Computed values

formula & space group & system & method & theoretical band gap [eV] & measured \\
\hline
orthorhombic lithium superoxide & - & - & hybrid DFT (HSE06) & 2.2 & - \\
Li5Ru4O12 & P2/m & - & DFT (r2SCAN) & 0.8 & - \\
La2ZrTe4Se & Pnma & - & hybrid DFT (HSE06) & 1.2 & - \\
zinc-blende gallium nitride & - & - & DD-r2SCANH with spin-orbit coupling & 3.5 & band gap = 3.28 eV \\
Mg$_{3}$Sc$_{2}$GeS$_{4}$ & No. 12 & - & hybrid DFT (HSE06) & 0.8 & - \\
Ca$_{3}$GeSi$_{2}$O$_{9}$ & No. 2 & - & hybrid DFT (HSE06) & 6.3 & - \\
NaAg$_{2}$Al$_{3}$F$_{12}$ & No. 63 & - & hybrid DFT (HSE06) & 4.8 & - \\
SrTaOF$_{5}$ & No. 59 & start: r²SCAN & GW (G0W0 from r2SCAN) & 7.5 & - \\
LiP3 & Cmcm & - & r2SCAN+rVV10 & 0.0 & - \\
NaBiS$_{2}$ (sodium bismuth sulfide) & No. 15 & - & r2SCANh & 1.5 & NaBiS2 (alloy, Fm-3m): band gap = 1.4 eV (nanostructure, optical absorption) \\
Li$_{3}$EuNb$_{20}$O$_{31}$N & No. 1 & - & DFT (r2SCAN) & 0.1 & - \\
Bi$_{2}$MgTe$_{4}$ & No. 12 & - & HSE06 with spin-orbit coupling & 0.5 & - \\
Cs6Sb2Se7 & P21/m & - & HSE06+D3 & 2.1 & - \\
Na2LiAgO2 & Ibam & - & DD-RSH-CAM with spin-orbit coupling & 3.5 & - \\
Zr5Ge3O16 & I-4 & - & hybrid DFT (HSE06) & 5.7 & - \\
KTaMoO$_{6}$ & No. 9 & - & hybrid DFT (HSE06) & 3.7 & - \\
RhSbSe & No. 198 & - & DFT (r2SCAN) & 0.9 & - \\
NaVN2 & R32 & - & hybrid DFT (HSE06) & 1.8 & - \\
Zn$_{6}$(IO$_{6}$)$_{2}$(O$_{2}$) & No. 2 & - & DFT (r2SCAN) & 0.0 & - \\
MnTiN2 & P4/nmm & - & DFT (r2SCAN) & 0.0 & - \\
LiBeAl3Si33C36 & Cm & - & hybrid DFT (HSE06) & 3.0 & - \\
PbZn$_{2}$O$_{4}$ & No. 65 & - & DFT (r2SCAN) & 0.3 & - \\
Tl$_{2}$MgS$_{2}$ & No. 72 & - & hybrid DFT (HSE06) & 2.0 & - \\
Nb12Al4SiC6P & P-6 & - & DFT (r2SCAN) & 0.0 & - \\